Computed values

| formula | symmetry | functional | volume [Å³/atom] | expt. |
|---|---|---|---|---|
| Al1 Cu1 La2 | Pmm2 | PBEsol | 24 | - |
| orthorhombic antimony triselenide | Pnma | rVV10 | 29 | volume 27.09 Å³/atom (diffraction) |